PbAs₂S₄ (Pnma, #62), -0.75% uniaxial strain along [001]; DFT (PBE); hole mass (harmonic mean over directions): 0.843 m_e; energy relative to the unstrained cell: 0.152 meV/atom; uniaxial stress, positive in tension: -0.236 GPa
trigonal BaSi₂; DFT (PBE); density: 4.199 g/cm³; mean distance to the nearest neighbour: 2.733 Å; lattice constant a: 4.069 Å; lattice constant c: 5.337 Å; mean distance from the Ba site to its 6 nearest neighbours: 3.309 Å [experimental value: density 4.26 g/cm³ (high-pressure form, EuGe2 type), a = 4.061, c = 5.293 Å (polycrystal, powder XRD)]
SnInAg (F4̄3m, #216); DFT (PBEsol) (remark: without LO-TO splitting); highest zone-center phonon frequency: 138 cm⁻¹
In₃Cu₃Ag₄ (Amm2, #38); DFT (PBEsol); calculated band gap: 0.00 eV